crystal  space group  case  theory  remark  result  experiment
α-PbO2-type germanium oxide  Pbcn  [001], [010] shear strain component = +5.4%  rigid-ion Morse (force field)  without LO-TO splitting  maximum zone-center phonon frequency (no LO-TO splitting) 944 cm⁻¹  unstrained GeO2 (rutile-type, P42/mnm): highest zone-centre phonon = 873 cm⁻¹ (300 K, micro-Raman spectroscopy)
CuAgZnGeS$_{4}$  I-4  [110], [001] shear strain component = +1.12%  DFT (r2SCAN)  -  calculated bandgap energy 0.73 eV  -
RbVOBrCl3  P1  -  DFT (r2SCAN)  -  modulus of rigidity (Hill average) 5.13 GPa; Young's modulus E in the Hill approximation 13.16 GPa; highest Γ-point phonon frequency of the simulation cell 1056 cm⁻¹; energy of mixing ΔE$_{mix}$ (reference states: RbVOBr$_{4}$ and RbVOCl$_{4}$, both in space group C2) 3.556 meV per atom; Poisson's ratio (Voigt–Reuss–Hill average) 0.283; polycrystalline P-wave velocity 2.380 km s⁻¹  -
TaNbWMo  F-43m  -  hybrid DFT (HSE06)  -  calculated bandgap energy 0.00 eV  -
In3Ga2Al2Sb7  I-4m2  -  PET-MAD-S 1.6+D3(BJ) (machine-learned potential)  without LO-TO splitting  maximum zone-center phonon frequency (no LO-TO splitting) 323 cm⁻¹  -
BeMgSn2As4  I-42m  -  DFT (r2SCAN)  -  mean atomic volume 24.7 Å³ per atom  -
half-Heusler MgPtSb  F-43m  +0.5% biaxial strain in the (110) plane  PET-OMat-S (machine-learned potential)  without LO-TO splitting  maximum zone-center phonon frequency (no LO-TO splitting) 226 cm⁻¹  -
Sc2Co3PtAg2  Fmmm  -  DFT (r2SCAN)  -  E$_{f}$ -0.18 eV/atom  -
ScAuO$_{2}$  P6$_{3}$/mmc  -  hybrid DFT (HSE06)  -  calculated smallest valence-to-conduction band gap at the same k-point 3.009 eV  -
Zr$_{3}$AgZn$_{2}$  P4/mmm  -  TM  -  DOS within ~0.2 eV of E$_{F}$ 0.645 states/eV per atom  -
Rb$_{2}$NaZnF$_{6}$  I4/mmm  fixed K$_{2}$NaZnF$_{6}$ cell  hybrid DFT (HSE06)  without LO-TO splitting  maximum zone-center phonon frequency (no LO-TO splitting) 494 cm⁻¹  -
BaEu$_{4}$La  P4/mmm  -  DFT (r2SCAN)  -  DOS within ~0.2 eV of E$_{F}$ 1.394 states/eV per atom; spin polarization near the Fermi level 34.61 %; largest single-site spin moment (m$_{max}$) 7.489 μB  -